SrSi2-type BaSi2, +1.5% uniaxial deformation along [001], cell otherwise fixed by vdW-DF3-opt2 -> lowest optical phonon frequency at Γ (imaginary shown as negative) 54.66 cm⁻¹
AlN, -0.5% uniaxial strain parallel to [0001] by PET-OMat-S (machine-learned potential) (remark: without LO-TO splitting) -> maximum zone-center phonon frequency (no LO-TO splitting) 712 cm⁻¹ [measured: AlN (F-43m): highest zone-centre phonon = 646 cm⁻¹ (film, infrared spectroscopic ellipsometry)]
Na2S3 in Fdd2 by r2SCAN (remark: without LO-TO splitting) -> maximum zone-center phonon frequency (no LO-TO splitting) 471 cm⁻¹
trigonal Ru3Ti2Al in P-3m1 by r2SCAN -> density of states within about 0.4 eV of the Fermi energy 0.509 states/eV per atom, isotropic shear modulus μ (Hill approximation) 110.3 GPa, Young's modulus (Voigt–Reuss–Hill average) 285.3 GPa, frequency of the highest optical mode at Γ in the computed cell 349.3 cm⁻¹, alloy formation enthalpy from the Pm-3m parent compounds RuAl and RuTi -63.51 meV/atom, VRH Poisson's ratio 0.293
rhombohedral ordered Sn0.25Ge0.75 in R-3m, +1% uniaxial strain parallel to [11-20] by r2SCAN (remark: without LO-TO splitting) -> maximum zone-center phonon frequency (no LO-TO splitting) 280 cm⁻¹
cubic LiAlC in F-43m by SCAN -> conduction-band effective mass 0.27 m0
Sr3AlO in Pm-3m by r2SCAN -> atomic volume 27.6 Å^3/atom
monoclinic VMoSi3Ge in Cm by LDA -> density of states within about 0.4 eV of the Fermi energy 0.340 states/eV per atom
Ta2CrIr in P4/mmm, -1.2% biaxial strain in the (001) plane by r2SCAN -> atomic volume 15.2 Å^3/atom
MgCu2-type NdPt2 by PBEsol+SOC -> net magnetic moment μ 1.08 Bohr magnetons per atom [measured: saturation moment per atom = 0.703 μB]
A15 Ti3Pd by HISS+SOC -> lowest optical phonon frequency at Γ (imaginary shown as negative) 141.4 cm⁻¹
orthorhombic MgZn2Ga3 in Cmmm by PBEsol -> lowest optical phonon frequency at Γ (imaginary shown as negative) 69.99 cm⁻¹
tetragonal CsK2PO4 in I-42m, under 5 GPa by r2SCAN -> atomic volume 17.0 Å^3/atom
orthorhombic PrIrPt in Imma, -3% uniaxial strain parallel to [100] by PBEsol -> calculated electronic band gap 0.00 eV
tetragonal ZrMoAl6 in P4/mmm by MACE-MPA-0 (machine-learned potential) -> atomic volume 15.9 Å^3/atom
tetragonal MgCu4P2 in P42/mnm, (001) in-plane biaxial strain of -0.8% by HSE03 -> density of states within about 0.4 eV of the Fermi energy 0.093 states/eV per atom, strain energy per atom 0.881 meV/atom, average in-plane stress (σxx + σyy)/2 (tensile > 0) -1.331 GPa
rhombohedral PdInAu2Sn2 in R3m by MACE-MPA-0 (machine-learned potential) -> K0 62 GPa
geikielite (MgTiO3), -1.5% uniaxial strain parallel to [0001] by HSE06 -> calculated lowest direct band-gap energy E_dir 5.281 eV [measured: unstrained MgTiO3 (geikielite, R-3): band gap = 3.7 eV]
tetragonal ordered In0.5Ga0.5BN2 in I-42m, under 1.5 GPa by PET-OMAD-S (machine-learned potential) -> atomic volume 9.1 Å^3/atom
orthorhombic BaYAgSSe2 in Cmcm by PET-OMAD-S (machine-learned potential) -> enthalpy of formation -1.63 eV/atom
Mg2ZnBi2 in P3m1 by WC -> density of states within about 0.2 eV of the Fermi energy 0.181 states/eV per atom
orthorhombic WRuCoNi in Pmmm, (001) in-plane biaxial strain of +3% by OFR2 -> density of states within about 0.2 eV of the Fermi energy 0.759 states/eV per atom, average vF 2.920 10⁵ m/s, spin polarization around the Fermi energy -1.84 %, maximum local spin moment 0.877 μB
Sr2CuPdAl6 in Amm2 by SCAN+rVV10 -> density of states within about 0.4 eV of the Fermi energy 0.393 states/eV per atom, alloy formation enthalpy from the I4mm parent compounds SrPdAl3 and SrCuAl3 -0.649 meV/atom
tetragonal RbK2OCl in P4/mbm by mBJ -> calculated electronic band gap 3.65 eV
Ag2CuGaF6 in C2/m by r2SCAN+D4 -> lowest optical phonon frequency at Γ (imaginary shown as negative) 20.06 cm⁻¹, mean clamped-ion dielectric constant 3.518, static refractive index n(0) averaged over directions 1.875
hexagonal Cd2MnS3 in P63mc by PBEsol (remark: not the ground state) -> atomic volume 23.5 Å^3/atom
orthorhombic CaO3 in Aea2 by PBEsol -> enthalpy of formation -1.50 eV/atom
Ta2NbVN4 in P4mm by HSE06 (remark: not the ground state; doubtful: it includes the strain energy of another functional's geometry) -> enthalpy of formation -1.02 eV/atom
rhombohedral CaAgZn2 in R-3m by WC (remark: doubtful: it includes the strain energy of another functional's geometry) -> enthalpy of formation -0.19 eV/atom
orthorhombic CuSiO3 in Pmma by TM (remark: not the ground state) -> net magnetic moment μ 0.20 Bohr magnetons per atom
tetragonal Ca2PdH4 in I4/mmm by RPA@r2SCAN -> enthalpy of formation -0.58 eV/atom
rhombohedral CaMgSe2 in R-3m by LDA (remark: doubtful: it includes the strain energy of another functional's geometry) -> enthalpy of formation -1.67 eV/atom